MACE-MPA-0 (machine-learned potential) predicts that Pd₂Mg₃ [P3̄m1] (remark: without LO-TO splitting) has a highest optical phonon frequency at Γ of 260 cm^-1.
r2SCAN gives Cs₂SrMgI₂Br₄ [I4/mmm] (remark: without LO-TO splitting) a highest optical phonon frequency at Γ of 226 cm^-1.
LDA gives PoTe3Cl4 [Cm] (remark: doubtful: it relaxed to a cell whose proportions differ from the given one's by over 8%) an orientationally averaged effective hole mass (harmonic average) of 0.484 m_e, a Voigt–Reuss–Hill shear modulus of 14.57 GPa, a VRH-averaged elastic modulus E of 36.71 GPa, a maximum zone-centre vibrational frequency of the computational cell of 265.2 cm^-1, a ΔE_mix vs. C2/m PoCl and C2/m TeCl of 2.084 meV per atom and a polycrystalline Poisson's ratio ν (Hill average) of 0.260.
PET-OMAD-S (machine-learned potential) predicts that AgIn4AlTe8 [P-42m] (remark: without LO-TO splitting) has a highest optical phonon frequency at Γ of 309 cm^-1.
MACE-MPA-0+D3(BJ) (machine-learned potential) gives La₂SSeH₂ [P3̄m1] a volume of 18.3 Å³ per atom.
MACE-MPA-0 (machine-learned potential) gives LaAgZn2 [R3m] a formation enthalpy of -0.27 eV atom⁻¹.
BLYP predicts that LaPd₂Ag₃ [P6/mmm] has a formation enthalpy of -0.45 eV atom⁻¹.
r2SCAN gives Cd₂SnSiP₄ [I4̄] a wavenumber of the lowest-lying optical phonon at the Brillouin zone centre (negative if imaginary) of 63.94 cm^-1, an average high-frequency dielectric constant of 10.10 and a mean long-wavelength refractive index of 3.179.
PBEsol+DMFT predicts that MgTiIrIn [F4̄3m] has a largest screened d-shell local moment in the paramagnetic phase of 0.000 Bohr magnetons and a largest instantaneous d-shell moment m_inst of 1.644 Bohr magnetons.
HSE06 gives CaLa₂TiO₆ [R3] (using the CaLa₂HfO₆ cell parameters) a theoretical electronic band gap of 5.16 eV.
HISS predicts that LaCaAuAg [F4̄3m] has a theoretical electronic band gap of 0.00 eV.
PBEsol gives Ba₂SeF₂ [I4/mmm] (remark: doubtful) an orientationally averaged effective hole mass (harmonic average) of 1.034 m_e.
HSE06 gives YNiHgGe₂ [I4̄m2] (+1.5% biaxial strain parallel to (001)) a volume of 18.9 Å³ per atom.
PBEsol predicts that BaCdOSe [P6₃mc] has an elastic stiffness coefficient c33 of 59.03 GPa, an elastic stiffness coefficient c44 of 22.59 GPa, a polycrystalline Poisson's ratio ν (Hill average) of 0.321, a speed of sound (longitudinal, polycrystalline) of 3.684 km s⁻¹, a polycrystalline shear wave velocity of 1.892 km s⁻¹ and a Debye temperature from elastic constants of 216.7 K.
HSE06 gives Mg5Cu3 [Cmmm] a DOS within ~0.2 eV of EF of 0.271 states/eV per atom.
r2SCAN gives Pd₂Co₃In₃ [P6̄2m] a theoretical electronic band gap of 0.00 eV.
HSE06 gives Sc3CoAl3Ga2 [P-62m] a volume of 17.0 Å³ per atom.
HSE06 predicts that ordered SrMg₀.₅Zn₀.₅ [P4mm] has a Debye temperature from elastic constants of 192.6 K.
r2SCAN gives Sc₂GaN₃ [C2/c] a wavenumber of the lowest-lying optical phonon at the Brillouin zone centre (negative if imaginary) of 59.67 cm^-1.
r2SCAN predicts that ScCoFeGe₂ [I4̄m2] has a volume of 14.7 Å³ per atom.
HSE06 predicts that KB₃S₅ [P1] has a theoretical lowest direct bandgap of 3.611 eV.
optB88-vdW gives Pd₅CdP [P4/mmm] a formation enthalpy of -0.42 eV atom⁻¹.
HSE06 gives La₂PtCu [Amm2] (-1.2% biaxial strain parallel to (100)) (remark: without LO-TO splitting) a highest optical phonon frequency at Γ of 138 cm^-1.
PBEsol predicts that LaYPd₂ [Fm3̄m] has an elastic stiffness coefficient c44 of 19.33 GPa, an intraband plasma frequency ωp (isotropic average) of 5.426 eV, an orientation-averaged ρλ product of 10.06 10⁻¹⁶ Ω m², a polycrystalline Poisson's ratio ν (Hill average) of 0.382, a speed of sound (longitudinal, polycrystalline) of 3.780 km s⁻¹ and a polycrystalline shear wave velocity of 1.652 km s⁻¹.
HSE06 predicts that ordered Si₀.₅Sn₀.₅ [P6₃mc] (remark: without LO-TO splitting) has a highest optical phonon frequency at Γ of 360 cm^-1.
PBEsol gives n = 2 Ruddlesden–Popper Sr₃Ti₂O₇ an incompressibility of 152 GPa.
As measured, unstrained SnCl2 (Pnma) has a band gap of 3.9 eV (300 K, diffuse reflectance). DD-RSH-CAM gives SnCl2 [C2/m] (+1.2% biaxial strain in the (100) plane) a theoretical electronic band gap of 3.28 eV.
EAM (force field) gives NiAu₅Pd₂ [C222] a Voigt–Reuss–Hill shear modulus of 36.04 GPa, a VRH-averaged elastic modulus E of 101.0 GPa, a maximum zone-centre vibrational frequency of the computational cell of 164.8 cm^-1, a ΔE_mix vs. I4/mmm Ni₃Pd and I4/mmm Au₃Pd of -5.428 meV per atom, a polycrystalline Poisson's ratio ν (Hill average) of 0.402 and a speed of sound (longitudinal, polycrystalline) of 3.643 km s⁻¹.
PBEsol gives CuCdZnO₃ [P3̄m1] (remark: without LO-TO splitting) a highest optical phonon frequency at Γ of 455 cm^-1.
LDA gives MgY4Se7 [Cm] a theoretical lowest direct bandgap of 1.018 eV.
PBEsol gives HfPt₂Cu [I4/mmm] a wavenumber of the lowest-lying optical phonon at the Brillouin zone centre (negative if imaginary) of 116.7 cm^-1, a phonon-limited in-plane resistivity ρab at room temperature of 12.82 uOhm cm, a phonon-limited resistivity along the c axis at room temperature of 5.636 uOhm cm, an EPC constant λ of 0.181 and an electronic MFP λe (T = 300 K) of 15.19 nm.
HSE03 gives SrPd₂In₅ [Immm] a volume of 23.8 Å³ per atom.